DFT results

rubidium telluride (111) with a Ti2InN (0001) overlayer by r2SCAN+rVV10 (remark: this method failed a lab check: work of separation) => interfacial work of separation 1.11 J/m²
WC-type hafnium mononitride by DFT (r2SCAN) => calculated band gap E_g 0.0 eV [measured: HfN (Fm-3m): band gap 0 eV (a metal, no gap)]
aluminum carbide (0001) with a magnesium aluminate (111) overlayer by r2SCAN+rVV10 => interfacial work of separation 1.95 J/m², minimum interfacial distance 1.91 Å, interfacial dipole energy -1.90 eV
SRO (100) with a molybdenum (110) overlayer by r2SCAN+rVV10 => interfacial work of separation 3.51 J/m², minimum interfacial distance 1.97 Å, interfacial contact potential -0.339 eV
VCr2C2 in Cmcm, No. 63, partner: GaN(10-10) by r2SCAN+rVV10 with HSE06's edges => electron barrier height Φ_e of the Schottky contact to GaN(10−10), calculated with r2SCAN+rVV10 and HSE06 band-edge positions 1.26 eV, p-type Schottky barrier height on GaN(10−10) (r2SCAN+rVV10 with HSE06 band edges) 1.98 eV
indium antimonide (110)/barium calcium tungstate (112) junction by r2SCAN+rVV10 with HSE06 band edges => hole barrier from InSb into Ba2CaWO6 3.08 eV, electron barrier from Ba2CaWO6 into InSb -1.07 eV
junction between AlAsP (P content 25%) and magnesium sulfide, pseudomorphic on GaAs(110) by HSE06 with spin–orbit coupling => hole barrier from AlAs0.75P0.25 into MgS 2.25 eV, calculated band gap of AlAs0.75P0.25 1.98 eV, calculated band gap of MgS 4.53 eV
nickel subsulfide (10-11) with a trinickel phosphide (110) overlayer by r2SCAN+rVV10 => interfacial work of separation 1.91 J/m², minimum interfacial distance 2.13 Å, interfacial contact potential 0.187 eV
tungsten carbide (WC) in R3m, No. 160 by DFT (r2SCAN) => bulk modulus K 400 GPa [measured: WC (P-6m2): bulk modulus 383 GPa (ceramic, hot-pressed, 2.8 wt% W2C, about 1% porosity)]
P21/c MoO2(10-1) on F-43m BeTe(110) by r2SCAN+rVV10 (remark: this method failed a lab check: work of separation) => interfacial work of separation 0.769 J/m²
Sr2ZnN2 (001)/gallium phosphide (100) junction by r2SCAN+rVV10 with HSE06 band edges => hole barrier from Sr2ZnN2 into GaP 0.0529 eV, electron barrier from GaP into Sr2ZnN2 -0.539 eV
PdHfO4 in Pnc2, No. 30 by hybrid DFT (HSE06) => calculated smallest direct gap 2.07 eV
Na7CuTa4Sb4O24 in P-4, No. 81 by DFT (r2SCAN) => G 101 GPa, Young modulus 251 GPa
monolayer WSi2N4 on TiSe2 by r2SCAN+rVV10 => W_ad (unrelaxed) 0.299 J/m², interlayer distance 3.38 Å, contact work function 5.45 eV, vacuum-level shift ΔE_vac upon sheet adsorption -0.301 eV
orthorhombic chromium monoboride by DFT (r2SCAN) => calculated band gap E_g 0.0 eV [measured: band gap 0 eV (orthorhombic, Bf type, metallic, no gap)]
tetragonal germania, (110) slab by DFT (r2SCAN) => semilocal ionization energy 8.44 eV, semi-local DFT electron affinity (EA) 5.93 eV
Pnma YAlO3(100) on Ia-3 Y2O3(110), fit 2 by r2SCAN+rVV10 with HSE06 band edges => hole barrier from YAlO3 into Y2O3 -0.555 eV, electron barrier from Y2O3 into YAlO3 1.12 eV
Hf3AlN (001) on top of cubic carbon (100), lattice match 3 by r2SCAN+rVV10 with HSE06 band edges (remark: this method failed a lab check: a barrier's change between two metals on one substrate) => n-type Schottky barrier height 4.17 eV, p-type Schottky barrier height 1.13 eV
Hf3Be/a-ZrO2 stack by DFT (r2SCAN) (remark: a learned potential made the glass) => work function of the separated electrode 3.68 eV, W_sep (unrelaxed) 4.40 J/m²
ZrS2 on phosphorene by HSE06 with r2SCAN's spin-orbit shift (remark: unreliable, as it has next to no gap) => calculated band gap of phosphorene 1.55 eV, calculated band gap of ZrS2 1.98 eV
Fm-3m KBr(100) on P-4m2 CdZnTe2(001) [zincblende (100)], fit 2 by r2SCAN+rVV10 => interfacial work of separation 0.310 J/m², minimum interfacial distance 2.65 Å, interfacial dipole energy -1.14 eV
WTe3O12 in R-3 by r2SCAN+rVV10 => ρ 6.81 g cm⁻³, ΔE vs. competing phases 9 meV atom⁻¹, atomisation energy per atom 4.47 eV per atom
Sr3GeO (100) with a Sr3BiN (110) overlayer by r2SCAN+rVV10 => interfacial work of separation 1.65 J/m², minimum interfacial distance 2.53 Å, interfacial dipole energy -0.419 eV
lanthanum oxychloride (001)/arsenic telluride (100) junction by r2SCAN+rVV10 with HSE06 band edges => hole barrier from LaOCl into As2Te3 -2.89 eV, electron barrier from As2Te3 into LaOCl 2.04 eV
NaSbO3/BiAlO3 on LSAT(001) by a dielectric-dependent hybrid with spin–orbit coupling (remark: this method failed a lab check: barrier for electrons) => electron barrier from NaSbO3 into BiAlO3 0.559 eV
cesium chloride (110) with a strontium fluoride (110) overlayer by r2SCAN+rVV10 => interfacial work of separation 0.740 J/m², minimum interfacial distance 2.91 Å, interfacial dipole energy -0.307 eV
Fd-3m YPt2(110) on F-43m ZnS(110) by r2SCAN+rVV10 => minimum interfacial distance 2.31 Å, interfacial dipole energy -0.401 eV
Fm-3m NaCl(100) on Pbam Bi2Al4O9(001) by r2SCAN+rVV10 with HSE06 band edges => hole barrier from NaCl into Bi2Al4O9 -1.43 eV, electron barrier from Bi2Al4O9 into NaCl 1.40 eV
Ti3P in Pnma, No. 62, (021) slab by DFT (PBEsol) => surface energy γ 2.4 J/m²
junction between InGaAs (In content 56.25%) and Al0.0625Ga0.9375As0.25Sb0.75, pseudomorphic on InP(001) by HSE06 with spin–orbit coupling => electron barrier from In0.5625Ga0.4375As into Al0.0625Ga0.9375As0.25Sb0.75 0.692 eV, hole barrier from In0.5625Ga0.4375As into Al0.0625Ga0.9375As0.25Sb0.75 -0.594 eV, calculated band gap of In0.5625Ga0.4375As 0.601 eV, calculated band gap of Al0.0625Ga0.9375As0.25Sb0.75 0.699 eV
hexagonal molybdenum ditelluride (0001) with a tin dioxide (100) overlayer by r2SCAN+rVV10 => interfacial work of separation 0.378 J/m², minimum interfacial distance 3.18 Å, interfacial dipole energy 0.950 eV
ilmenite-type calcium stannate (0001) with a magnesium iodide (0001) overlayer by r2SCAN+rVV10 => interfacial work of separation 0.262 J/m², minimum interfacial distance 3.27 Å, interfacial dipole energy 0.258 eV